According to rev-vdW-DF2, Pt₃SSe₅ in P3m1 (-1.5% uniaxial strain along [11-20], other dimensions held) has a calculated band gap of 0.00 eV.

According to HSE06 hybrid DFT, BaScO2I in Cmcm has a calculated band gap of 4.16 eV.

According to DFT (PBEsol), TiTaCoAl₃ in Amm2 (+0.75% biaxial strain in the (010) plane) has a calculated band gap of 0.00 eV.

At the WC level, CoPd in R3̄m (-0.75% biaxial strain in the (10-10) plane) shows a calculated band gap of 0.00 eV. Experiment gives unstrained Pd0.5Co0.5 (alloy) a band gap of 0 eV (metallic, no gap).

According to DFT (PBEsol), Sc2O3 in P-3m1 has a calculated band gap of 3.45 eV. In experiments on Sc2O3 (Ia-3), the band gap is 6.3 eV.

According to DFT (PBE), Cr₄ZnSiC₂ in P6̄m2 (+0.8% biaxial strain in the (0001) plane) has a calculated band gap of 0.00 eV.

According to WC, TaNbSe₅ in I4mm (at 4 GPa) has a calculated band gap of 0.00 eV.

At the DFT (PBE) level, ordered BiAl₀.₅Ga₀.₅O₃ in R3 shows a calculated band gap of 2.99 eV.

According to HSE06@PBE, ordered MgSe₀.₇₅Te₀.₂₅ in P3m1 (-0.8% uniaxial strain along [1-100]) has a calculated band gap of 2.42 eV.

According to DFT (PBE), HAlO₂ in Pmn2₁ (at 10 GPa) has a calculated band gap of 6.36 eV.

According to DFT-LDA, Sr₂TiTaO₆ in P4/mmm has a calculated band gap of 0.00 eV.

At the GW (G0W0@PBE) level, cubic barium titanate in Pm3̄m shows a calculated band gap of 3.02 eV. As measured, it has a band gap of 3.41 eV (thermal gap from high-temperature equilibrium conductivity (above 600 C), conductivity minimum vs PO2).